Be2CdMgSe4 (P3m1, trigonal) was studied in hybrid DFT (HSE06), where its C33 equals 144.5 GPa, its C44 equals 15.21 GPa, its Poisson's ratio from the Hill-averaged bulk and shear moduli equals 0.332, its longitudinal sound velocity v_l (polycrystalline) equals 4.530 km/s, its polycrystalline shear wave velocity equals 2.270 km/s and its Debye characteristic temperature from elastic data equals 270.4 K.

PbSrH6 (R-3, rhombohedral) was studied in DFT-PBEsol, where its C33 equals 123.1 GPa, its C44 equals 7.53 GPa, its Poisson's ratio from the Hill-averaged bulk and shear moduli equals 0.242, its longitudinal sound velocity v_l (polycrystalline) equals 3.041 km/s, its polycrystalline shear wave velocity equals 1.775 km/s and its Debye characteristic temperature from elastic data equals 260.7 K.

NaPbLaBr6 (P3) was studied in DFT (r2SCAN), where its C33 equals 43.01 GPa, its C44 equals 20.84 GPa, its Poisson's ratio from the Hill-averaged bulk and shear moduli equals 0.303, its longitudinal sound velocity v_l (polycrystalline) equals 3.080 km/s, its polycrystalline shear wave velocity equals 1.637 km/s and its Debye characteristic temperature from elastic data equals 176.8 K.

Within DFT (r2SCAN), AlInS2 (R-3m, rhombohedral) is found to have a C33 of 121.2 GPa, a C44 of 12.85 GPa, a Poisson's ratio from the Hill-averaged bulk and shear moduli of 0.326, a longitudinal sound velocity v_l (polycrystalline) of 4.772 km/s, a polycrystalline shear wave velocity of 2.426 km/s and a Debye characteristic temperature from elastic data of 296.3 K.

Within DFT (r2SCAN), Al4Y6CdMg (P4/mmm, tetragonal) is found to have a C33 of 75.32 GPa, a C44 of 63.92 GPa, a Poisson's ratio from the Hill-averaged bulk and shear moduli of 0.266, a longitudinal sound velocity v_l (polycrystalline) of 4.889 km/s, a polycrystalline shear wave velocity of 2.761 km/s and a Debye characteristic temperature from elastic data of 314.9 K.

MgBeO2 (I-42d, tetragonal) was studied in DFT (r2SCAN), where its C33 equals 168.2 GPa, its C44 equals 133.8 GPa, its Poisson's ratio from the Hill-averaged bulk and shear moduli equals 0.301, its longitudinal sound velocity v_l (polycrystalline) equals 9.408 km/s, its polycrystalline shear wave velocity equals 5.018 km/s and its Debye characteristic temperature from elastic data equals 801.4 K.

Al4CN2S (I-42m, tetragonal) was studied in DFT (r2SCAN), where its C33 equals 226.7 GPa, its C44 equals 139.0 GPa, its Poisson's ratio from the Hill-averaged bulk and shear moduli equals 0.241, its longitudinal sound velocity v_l (polycrystalline) equals 9.944 km/s, its polycrystalline shear wave velocity equals 5.811 km/s and its Debye characteristic temperature from elastic data equals 825.0 K.

AlFe5Mn2 (I4/mmm, tetragonal) was studied in DFT-PBEsol, where its C33 equals 236.9 GPa, its C44 equals 178.1 GPa, its largest single-site spin moment (m_max) equals 2.449 μB, its Poisson's ratio from the Hill-averaged bulk and shear moduli equals 0.324, its longitudinal sound velocity v_l (polycrystalline) equals 6.380 km/s and its polycrystalline shear wave velocity equals 3.259 km/s.

TaZr4W5 (P4/mmm) was studied in hybrid DFT (HSE06), where its C33 equals 227.7 GPa, its C44 equals 50.00 GPa, its Poisson's ratio from the Hill-averaged bulk and shear moduli equals 0.391, its longitudinal sound velocity v_l (polycrystalline) equals 4.234 km/s, its polycrystalline shear wave velocity equals 1.792 km/s and its Debye characteristic temperature from elastic data equals 229.1 K.

Within DFT (r2SCAN), AsGaCl6 (R-3) is found to have a C33 of 81.88 GPa, a C44 of 33.51 GPa, a Poisson's ratio from the Hill-averaged bulk and shear moduli of 0.214, a longitudinal sound velocity v_l (polycrystalline) of 4.606 km/s, a polycrystalline shear wave velocity of 2.777 km/s and a Debye characteristic temperature from elastic data of 323.5 K.

Within hybrid DFT (HSE06), Nb2RuCu3 (P63/mmc) is found to have a C33 of 298.6 GPa, a C44 of 67.59 GPa, a Poisson's ratio from the Hill-averaged bulk and shear moduli of 0.389, a longitudinal sound velocity v_l (polycrystalline) of 5.211 km/s, a polycrystalline shear wave velocity of 2.225 km/s and a Debye characteristic temperature from elastic data of 310.1 K.

Within DFT-PBEsol, Ca2OPo (P4/nmm) is found to have a C33 of 93.80 GPa, a C44 of 17.02 GPa and a Poisson's ratio from the Hill-averaged bulk and shear moduli of 0.299.

ZrHf3O2Te2 (P3m1, trigonal) (in the unit cell of Hf3ZrC2Te2) was studied in DFT-PBEsol, where its C33 equals 242.6 GPa, its C44 equals 48.69 GPa, its Poisson's ratio from the Hill-averaged bulk and shear moduli equals 0.329, its longitudinal sound velocity v_l (polycrystalline) equals 4.211 km/s, its polycrystalline shear wave velocity equals 2.127 km/s and its Debye characteristic temperature from elastic data equals 274.9 K.

ZrCaSeO6 (P312, trigonal) was studied in BEEF-vdW, where its C33 equals 105.0 GPa, its C44 equals 33.85 GPa, its Poisson's ratio from the Hill-averaged bulk and shear moduli equals 0.295, its longitudinal sound velocity v_l (polycrystalline) equals 6.038 km/s, its polycrystalline shear wave velocity equals 3.257 km/s and its Debye characteristic temperature from elastic data equals 454.8 K.

Bi2Li2O2SSe (P4mm, tetragonal) was studied in rev-vdW-DF2, where its C33 equals 86.30 GPa, its C44 equals 29.97 GPa, its Poisson's ratio from the Hill-averaged bulk and shear moduli equals 0.276, its longitudinal sound velocity v_l (polycrystalline) equals 4.067 km/s, its polycrystalline shear wave velocity equals 2.263 km/s and its Debye characteristic temperature from elastic data equals 291.0 K.

NbCo2Al3 (P4/mmm) was studied in DFT-PBEsol, where its C33 equals 250.0 GPa, its C44 equals 139.2 GPa, its Poisson's ratio from the Hill-averaged bulk and shear moduli equals 0.257, its longitudinal sound velocity v_l (polycrystalline) equals 7.075 km/s, its polycrystalline shear wave velocity equals 4.044 km/s and its Debye characteristic temperature from elastic data equals 570.3 K.

La3Ag3Si2Ge (P-62m) (on the lattice of Gd3Ag3Si2Ge) was studied in DFT (r2SCAN), where its C33 equals 189.2 GPa, its C44 equals 75.57 GPa, its Poisson's ratio from the Hill-averaged bulk and shear moduli equals 0.325, its longitudinal sound velocity v_l (polycrystalline) equals 4.820 km/s, its polycrystalline shear wave velocity equals 2.456 km/s and its Debye characteristic temperature from elastic data equals 298.4 K.

WZnN2 (P63/mmc, hexagonal) was studied in DFT-PBEsol, where its C33 equals 486.1 GPa, its C44 equals 58.34 GPa, its Poisson's ratio from the Hill-averaged bulk and shear moduli equals 0.319, its longitudinal sound velocity v_l (polycrystalline) equals 6.124 km/s, its polycrystalline shear wave velocity equals 3.158 km/s and its Debye characteristic temperature from elastic data equals 493.0 K.

ScB6As7 (R3) (on the lattice of AlB6As7) was studied in DFT (r2SCAN), where its C33 equals 265.0 GPa, its C44 equals 44.97 GPa, its Poisson's ratio from the Hill-averaged bulk and shear moduli equals 0.330, its longitudinal sound velocity v_l (polycrystalline) equals 6.269 km/s, its polycrystalline shear wave velocity equals 3.157 km/s and its Debye characteristic temperature from elastic data equals 428.3 K.

PbMo3Nb3Ge (R3, rhombohedral) was studied in DFT (r2SCAN), where its C33 equals 313.2 GPa, its C44 equals 109.9 GPa, its Poisson's ratio from the Hill-averaged bulk and shear moduli equals 0.293, its longitudinal sound velocity v_l (polycrystalline) equals 5.686 km/s, its polycrystalline shear wave velocity equals 3.074 km/s and its Debye characteristic temperature from elastic data equals 397.2 K.

Within DFT (r2SCAN), InTlF6 (R-3, rhombohedral) is found to have a C33 of 68.36 GPa, a C44 of 34.66 GPa, a Poisson's ratio from the Hill-averaged bulk and shear moduli of 0.231, a longitudinal sound velocity v_l (polycrystalline) of 2.893 km/s, a polycrystalline shear wave velocity of 1.712 km/s and a Debye characteristic temperature from elastic data of 228.9 K.

Within DFT-PBEsol, InNbTiC (P-3m1, trigonal) (in the unit cell of HfNbInC) is found to have a C33 of 194.8 GPa, a C44 of 79.00 GPa, a Poisson's ratio from the Hill-averaged bulk and shear moduli of 0.174, a longitudinal sound velocity v_l (polycrystalline) of 5.662 km/s, a polycrystalline shear wave velocity of 3.555 km/s and a Debye characteristic temperature from elastic data of 459.6 K.

Within DFT (r2SCAN), GaMgCr4 (P4/nmm, tetragonal) (remark: not the ground state; doubtful: the cells may be in different spin or electronic states, so their differences needn't come from the stated change) is found to have a C33 of 138.9 GPa and a C44 of 96.26 GPa.

NaCoBa2N (P4/mmm, tetragonal) was studied in hybrid DFT (HSE06), where its C33 equals 200.7 GPa, its C44 equals 17.00 GPa, its Poisson's ratio from the Hill-averaged bulk and shear moduli equals 0.271, its longitudinal sound velocity v_l (polycrystalline) equals 3.948 km/s, its polycrystalline shear wave velocity equals 2.211 km/s and its Debye characteristic temperature from elastic data equals 250.7 K.

NiCeSi (I41md, tetragonal) was studied in DFT-PBEsol, where its C33 equals 173.2 GPa, its C44 equals 28.83 GPa, its Poisson's ratio from the Hill-averaged bulk and shear moduli equals 0.388, its longitudinal sound velocity v_l (polycrystalline) equals 4.715 km/s, its polycrystalline shear wave velocity equals 2.020 km/s and its Debye characteristic temperature from elastic data equals 258.6 K.

LiCd2InTe4 (I-42m) was studied in DFT (r2SCAN), where its C33 equals 44.58 GPa, its C44 equals 18.73 GPa, its Poisson's ratio from the Hill-averaged bulk and shear moduli equals 0.323, its longitudinal sound velocity v_l (polycrystalline) equals 3.102 km/s, its polycrystalline shear wave velocity equals 1.585 km/s and its Debye characteristic temperature from elastic data equals 163.1 K.

BiCaBaBr (R-3m, rhombohedral) was studied in DFT (r2SCAN), where its C33 equals 38.40 GPa, its C44 equals 18.64 GPa, its Poisson's ratio from the Hill-averaged bulk and shear moduli equals 0.295, its longitudinal sound velocity v_l (polycrystalline) equals 3.086 km/s, its polycrystalline shear wave velocity equals 1.664 km/s and its Debye characteristic temperature from elastic data equals 161.9 K.

Ac2NOCl (P3m1, trigonal) was studied in DFT-PBEsol, where its C33 equals 74.50 GPa, its C44 equals 31.18 GPa, its Poisson's ratio from the Hill-averaged bulk and shear moduli equals 0.306, its longitudinal sound velocity v_l (polycrystalline) equals 3.689 km/s, its polycrystalline shear wave velocity equals 1.949 km/s and its Debye characteristic temperature from elastic data equals 229.5 K.

Within DFT-PBEsol, Bi5SnBa2 (I4mm, tetragonal) (in the unit cell of Ba2AlBi5) is found to have a C33 of 45.19 GPa, a C44 of 23.24 GPa, a Poisson's ratio from the Hill-averaged bulk and shear moduli of 0.292, a longitudinal sound velocity v_l (polycrystalline) of 2.627 km/s, a polycrystalline shear wave velocity of 1.424 km/s and a Debye characteristic temperature from elastic data of 149.0 K.

NaKFrSb (P-3m1, trigonal) was studied in DFT (r2SCAN), where its C33 equals 10.72 GPa, its C44 equals 7.87 GPa, its Poisson's ratio from the Hill-averaged bulk and shear moduli equals 0.227, its longitudinal sound velocity v_l (polycrystalline) equals 2.332 km/s, its polycrystalline shear wave velocity equals 1.386 km/s and its Debye characteristic temperature from elastic data equals 129.8 K.

Within DFT-PBEsol, Sn4Au3Co (P-3m1, trigonal) is found to have a C33 of 170.2 GPa, a C44 of 45.88 GPa, a Poisson's ratio from the Hill-averaged bulk and shear moduli of 0.357, a longitudinal sound velocity v_l (polycrystalline) of 3.618 km/s, a polycrystalline shear wave velocity of 1.707 km/s and a Debye characteristic temperature from elastic data of 208.5 K.

Within rev-vdW-DF2, carbon dioxide (P42/mnm, tetragonal) is found to have a C33 of 12.97 GPa, a C44 of 8.02 GPa and a Poisson's ratio from the Hill-averaged bulk and shear moduli of 0.305. In experiments on CO2 (Pa-3), the Poisson's ratio is 0.26 (80 K).